Calculated properties

Calculations on Cs2AgF4 (space group Cmce) with optB86b-vdW yield a volume of 21.0 Å³/atom. Experimentally, Cs2AgF4 (I4/mmm) has a volume of 21.27 Å³/atom (diffraction).

Calculations on Cs5P5Se12 (space group P-4) with optB86b-vdW yield a formation energy of -0.63 eV/atom.